crystal & space group & system & theory & remark & atomic volume [Å³/atom] & expt. \\
\hline
Ba2In2O5 & I4/mmm & - & GGA-PBE & - & 17.9 & Ba2In2O5 (Ima2): volume 16.97 Å³/atom (diffraction) \\
ordered PbSe₀.₂₅Te₀.₇₅ & #166 & under uniaxial strain of +1.5% in the [112̄0] direction & PET-MAD-S 1.6 (machine-learned potential) & - & 33.9 & - \\
MgCdZn₂O₄ & #6 & - & MACE-MPA-0 (machine-learned potential) & - & 13.4 & - \\
Sc₂AgTiN₄ & #187 & -1% isotropic strain within the (0001) plane & GGA-PBEsol & - & 12.6 & - \\
pyrite-type PdS₂ & - & - & PW91 & - & 17.7 & PdS2 (Pbca): volume 18.99 Å³/atom (diffraction) \\
Na₄AuCuP₂ & #12 & +1.5% isotropic strain within the (100) plane & GGA-PBE & - & 21.3 & - \\
xifengite (Fe₅Si₃) & - & - & PET-OMat-S (machine-learned potential) & - & 11.3 & volume 11.58 Å³/atom (diffraction) \\
BaSrTiSnO₆ & #131 & - & MACE-MPA-0 (machine-learned potential) & doubtful: the cells may differ in a second way, such as a distortion that only some of them made, so their differences needn't come from the stated change & 13.4 & - \\